DFT results

With Boltzmann equation in r2SCAN+U, we obtain for brunogeierite (Fe2GeO4) (remark: without scattering by spins) a lattice thermal conductivity along the least conductive direction at 300 K (BTE, r2SCAN+U) of 12.72 W m-1 K-1 and an average lattice thermal conductivity at 300 K (r2SCAN+U) of 13.43 W m-1 K-1.
Calculations on WSr3O6 in P21/c with DFT (r2SCAN) yield a lattice thermal conductivity along the most conductive direction at 300 K (BTE, r2SCAN) of 1.87 W m-1 K-1.
With rev-vdW-DF2, we obtain for Sn4As3 in R-3m an E_f of -0.11 eV atom⁻¹.
Calculations on AlAs with HSEsol (remark: without LO-TO splitting) yield a highest-frequency Γ mode without LO–TO splitting of 365 cm⁻¹. When it is measured, the highest zone-centre phonon is 363 cm⁻¹ (zinc blende, Raman).
Calculations on Y3P2Se in P-3m1 with DFT (r2SCAN) yield a net magnetization of 0.00 μ_B/atom.
Calculations on BeGeAs2 in I-42d with full matrix elements in PBEsol, on HSE06's bands yield a hole mobility calculated with full matrix elements of 750 cm²/Vs.
With DFT (r2SCAN), we obtain for Zr3O2 in R-3c a mean atomic volume of 14.4 Å³/atom.
With hybrid DFT (HSE06), we obtain for BaAs in P-62m a computed lowest direct bandgap of 1.09 eV.
Calculations on cubic double perovskite TaAlSr2O6 with r2SCANh yield a computed lowest direct bandgap of 5.07 eV, a computed SOC-corrected band gap of 4.96 eV, a volumetric mass density of 6.78 g/cc and a decomposition energy ΔEd (compound minus competing phases) of -56 meV per atom.
With perturbation theory (r2SCAN), we obtain for GaP an electronic contribution to the dielectric constant as entered in AMSET of 9.4.
Calculations on ScY7O12 in C2/c with r2SCAN0 yield a mean atomic volume of 14.4 Å³/atom.
Calculations on the (130) surface of Hf2ZrSnN in Cmcm with DFT (r2SCAN) yield a work function Φ of 3.90 eV.